Simulation summary

HSE run on Al₂Se₃ [I4₁md] finished: bulk modulus = 28 GPa
r²SCAN run on K₂HfRuO₆ [Fm3̄m] finished: formation energy = -2.20 eV/atom
HISS run on ZnTe [F-43m] finished: calculated band gap = 2.65 eV [expt.: band gap 2.26 eV (bulk)]
BEEF-vdW run on IrCo₂Pt₂ [P4/n] finished: density of states within about 0.4 eV of the Fermi level = 1.254 states/eV per atom, spin polarisation near the Fermi level = -23.42 %, largest spin moment on one atom = 1.820 μB
r²SCAN run on MgY2SiN4 [I-42m] finished: elastic Debye temperature = 405.9 K
LDA run on C₆H₆S₆ [P2₁/c], uniaxial [010] strain of +1.6% finished: hole mass (harmonic mean over directions) = 3.963 m_e
MACE-MPA-0 (machine-learned potential) run on Bi₆O₈Se [R3̄] finished: lowest optical phonon at the zone centre (negative if imaginary) = 13.72 cm⁻¹
r²SCAN run on CrAl₄ [I4/m], treated as non-magnetic finished: density of states within about 0.4 eV of the Fermi level = 0.482 states/eV per atom, energy relative to the ferromagnetic start = 256.4 meV per Cr atom
rVV10 run on CS2 [R-3c], at 1 GPa finished: hole mass (harmonic mean over directions) = 1.666 m_e, median energy of the optical transitions = 3.926 eV
r²SCAN run on InAlS₃ [Pm3̄m] finished: lattice constant a = 4.650 Å, density = 3.931 g/cm³, mean distance to the nearest neighbour = 2.517 Å
GGA-PBEsol run on CoP₂O₆ [P3̄1m] (remark: not the ground state) finished: volume = 8.6 Å³/atom [expt.: CoP2O6 (C2/c): volume 11.84 Å³/atom (diffraction)]
PET-OMat-S (machine-learned potential) run on Be₂GeSiAs₄ [I4̄] finished: formation energy = -0.20 eV/atom
r²SCAN run on Au₉InSn₂ [P6̄m2], (0001)-plane biaxial strain: +3%, cell clamped out of plane finished: density of states within about 0.4 eV of the Fermi level = 0.345 states/eV per atom, mean in-plane stress, positive in tension = 4.301 GPa
GGA-PBEsol run on Nb₂FeIr [P4/mmm], lattice parameters set to Hf₂FeIr values finished: magnetic moment = 0.48 μB/atom
r²SCAN run on MoCo₄Al₅ [P4/mmm], (100)-plane biaxial strain: -3%, cell clamped out of plane finished: mean distance to the nearest neighbour = 2.418 Å, shortest distance from Mo to its first shell of neighbours = 2.696 Å, longest distance from Mo to its first shell of neighbours = 2.818 Å
r²SCAN run on Al₄Ni₃Ag [P4̄m2], uniaxial ε_[001] = +1.6%, ε_⊥ = 0 finished: mean distance to the nearest neighbour = 2.527 Å, shortest distance from Ni to its first shell of neighbours = 2.508 Å, longest distance from Ni to its first shell of neighbours = 2.903 Å
rev-vdW-DF2 run on TlSeS [P2₁/c], under 6 GPa finished: calculated band gap = 0.00 eV
r²SCAN run on Sr₂PdPtAu₂Al₄ [Amm2] finished: volume = 20.8 Å³/atom
r²SCAN+D3(BJ) run on TaPtS₄ [P2/m] finished: density = 7.026 g/cm³, mean distance to the nearest neighbour = 2.422 Å, lattice constant a = 5.663 Å, lattice constant b = 3.508 Å, lattice constant c = 5.999 Å, β of the conventional cell = 90.30 °
MS-PBEl run on V₄Fe₇RhSi₄ [P4̄3m] (remark: doubtful: it includes the strain energy of another functional's geometry) finished: formation energy = -0.48 eV/atom
SOGGA run on CdAg₃ [Pnma] finished: density of states within about 0.4 eV of the Fermi level = 0.274 states/eV per atom, energy relative to the Pm-3m structure = 9.41 meV/atom
GGA-PBEsol run on DyCu₂Sn₂ [I4/mmm] (remark: doubtful) finished: formation energy = -0.37 eV/atom
HSE12s run on InBN₂ [P6̄m2] finished: calculated band gap = 0.00 eV
HSE run on Sc₃Au₂Cu [P3̄m1] finished: volume = 18.9 Å³/atom